Simulation summary

When SrZnGaP$_2$ (space group R$\bar{3}$m) is calculated with r2SCAN meta-GGA, the computed energy gap is 0.69 eV.
We ran HSE06 hybrid DFT on K3AuSn4 (space group Pmmn) and found that its computed energy gap is 0.72 eV.
When PbZn$_2$S$_3$ (space group Pmn2$_1$) is calculated with HSE06 hybrid DFT, the computed energy gap is 2.43 eV.
We ran r2SCAN meta-GGA on NaSeO$_2$F (space group Cc) and found that its computed energy gap is 3.58 eV.
We ran DFT (PBEsol) on rock salt ScAs and found that its computed energy gap is 0.00 eV. When it is measured, the band gap is 0 eV (metallic, no gap).
We ran r2SCAN+rVV10 on NaYCl4 (space group P2/c) and found that its computed energy gap is 5.13 eV.
When Hg$_3$RhSe$_2$F$_5$ (space group C2/m) is calculated with HSE06 hybrid DFT, the computed energy gap is 2.32 eV.
We ran G0W0 with spin-orbit coupling on Ba$_2$LuSbO$_6$ (space group Fm$\bar{3}$m) and found that its computed energy gap is 6.01 eV.
We ran r2SCAN meta-GGA on CsV$_2$SbO$_8$ (space group P2$_1$/c) and found that its computed energy gap is 3.28 eV.
When LuOBr (space group P4/nmm) is calculated with vdW-DF3-opt2, the computed energy gap is 4.02 eV.
When KI$_5$O$_{13}$ (space group C2) is calculated with G0W0 with spin-orbit coupling, the computed energy gap is 4.56 eV.
We ran HSE06 hybrid DFT on Sr$_5$Hg$_7$Ti$_{12}$O$_{36}$ (space group Imm2) and found that its computed energy gap is 3.40 eV.
We ran HSE06 hybrid DFT on HgInAlS$_4$ (space group I$\bar{4}$) and found that its computed energy gap is 2.56 eV.
When Rb$_2$B$_4$O$_7$ (space group Fdd2) is calculated with HSE06 hybrid DFT, the computed energy gap is 4.82 eV.
We ran r2SCAN+rVV10 on CoPdTe$_4$ (space group C2/m) and found that its computed energy gap is 0.00 eV.
When LiSr$_2$ReN$_4$ (space group I$\bar{4}$) is calculated with DFT (PBE), the computed energy gap is 2.06 eV.